{"compound": "trigonal Sn2NbS6", "space_group": "#164", "system": "In incorporated on the Sn sublattice, 12.5% In", "method": "vdW-DF-cx", "density of states N(E) averaged over approximately EF ± 0.4 eV [states/eV per atom]": 0.343}
{"compound": "ThSiO4", "space_group": "I41/amd", "method": "DFT (LDA)", "volume per atom [Å³/atom]": 13.1, "experiment": "volume = 13.43 Å³/atom (diffraction)"}
{"compound": "NbW2", "space_group": "I4/mmm", "system": "(100) surface, 4.8 Å film", "method": "DFT-PBE", "surface energy γ [J m-2]": 3.60}
{"compound": "matlockite-type yttrium oxide chloride", "system": "(100) surface, 9.8 Å film", "method": "DFT-PBEsol", "IP [eV]": 5.99}
{"compound": "ScNbS4", "space_group": "P2/m", "system": "sheet, 2 layers", "method": "PBE+D3(BJ)", "cleavage energy Ecl [J m-2]": 0.51}
{"compound": "orthorhombic BiSrO2Cl", "space_group": "#63", "method": "DFT-r2SCAN", "calculated band gap [eV]": 3.81, "experiment": "band gap = 3.5 eV (powder)"}
{"compound": "orthorhombic AuIn2Sb3", "space_group": "#44", "method": "DFT-PBEsol", "unit-cell edge length a [angstrom]": 4.619, "b-axis length [angstrom]": 14.02, "lattice parameter c [angstrom]": 6.016, "ρ [g cm⁻³]": 6.750, "mean nearest-neighbor separation [angstrom]": 2.709, "shortest interatomic contact [angstrom]": 2.642}
{"compound": "monoclinic ordered Cd0.75Hg0.25Te", "space_group": "#6", "system": "neutral Hg vacancy, 32-atom cell", "method": "DFT-PBEsol", "remark": "doubtful: the moment doesn't fit the electron count, so bands are partly filled on this k-mesh", "total spin moment ms of the cell [Bohr magnetons]": 0.857, "maximum local spin moment [Bohr magnetons]": 0.087}
{"compound": "Ga2AlAs3", "space_group": "Imm2", "system": "Ge substituting for Ga, 1 in 10", "method": "DFT (LDA)", "remark": "doubtful: it includes the strain energy of another functional's geometry", "ΔE_sub [eV]": 1.46}
{"compound": "monoclinic Gd3LaO6", "space_group": "#6", "system": "P incorporated on the O sublattice (site 1 of 6), 1 in 18", "method": "DFT-PBE", "ΔE_sub [eV]": 5.51}
{"compound": "tetragonal GaNi2HfAs", "space_group": "#107", "method": "DFT-PBE", "unit-cell edge length a [angstrom]": 3.824, "lattice parameter c [angstrom]": 10.19, "ρ [g cm⁻³]": 9.820, "mean nearest-neighbor separation [angstrom]": 2.454, "shortest interatomic contact [angstrom]": 2.331}
{"compound": "δ-Ni2Al3", "system": "neutral Ni vacancy, 30-atom cell", "method": "DFT (LDA)", "density of states N(E) averaged over approximately EF ± 0.4 eV [states/eV per atom]": 0.294}
{"compound": "hexagonal diamond elemental silicon", "system": "(0001) surface, 15.9 Å film, hydrogen-capped", "method": "SCAN", "E_vac − E_CBM [eV]": 3.81}
{"compound": "monoclinic Sn4Pt", "space_group": "#15", "system": "neutral Sn vacancy, 30-atom cell, Sn-rich", "method": "DFT-PBE", "remark": "doubtful: it includes the strain energy of another functional's geometry", "E_form [eV]": 0.73}
{"compound": "pyrite-type cobalt ditelluride", "method": "DFT-r2SCAN", "density of states N(E) averaged over approximately EF ± 0.4 eV [states/eV per atom]": 0.694}
{"compound": "monoclinic iridium ditelluride", "space_group": "#12", "method": "DFT-PBEsol", "density of states N(E) averaged over approximately EF ± 0.2 eV [states/eV per atom]": 0.221}
{"compound": "wurtzite zinc monoxide", "system": "(11-20) surface, 4.9 Å film", "method": "DFT-PBE", "surface energy γ [J m-2]": 0.92}
{"compound": "orthorhombic platinum monogermanide", "system": "(010) surface, 5.6 Å film", "method": "DFT-PBE", "mean nearest-neighbor separation [angstrom]": 2.491, "slab thickness between the outermost nuclei [angstrom]": 3.784, "shortest interatomic contact [angstrom]": 2.468}
{"compound": "gamma-P3N5", "space_group": "Imm2", "system": "(100) surface, 6.5 Å film", "method": "LAK", "vacuum work function [eV]": 6.80}
{"compound": "β-BaZn2As2", "space_group": "I4/mmm", "system": "neutral As vacancy, 25-atom cell, from the pure elements", "method": "PET-OMat-S (machine-learned potential)", "E_form [eV]": 1.82}
{"compound": "orthorhombic Al2Ba3Si2", "space_group": "#71", "system": "(100) surface, 6.4 Å film", "method": "r2SCAN+rVV10", "remark": "doubtful: it includes the strain energy of another functional's geometry", "surface energy γ [J m-2]": 0.93}
{"compound": "Mg2Ba", "system": "thin (10-10)-oriented layer, about 11 Å thick, with In for the outermost Mg", "method": "vdW-DF-C09", "vacuum work function [eV]": 1.68}
{"compound": "monoclinic ordered In0.5Ga0.5N", "space_group": "#6", "method": "DFT-PBEsol", "calculated band gap [eV]": 0.21, "experiment": "In0.5Ga0.5N (alloy, wurtzite, P63mc): band gap = 1.75 eV (film, 295 K, optical absorption)"}
{"compound": "wurtzite zinc monosulfide", "space_group": "#186", "system": "(11-20) surface, 7.6 Å film", "method": "HSE06@PBE", "E_vac − E_CBM [eV]": 3.09, "experiment": "ZnS (phase not stated): electron affinity = 3.82 eV (300 K)"}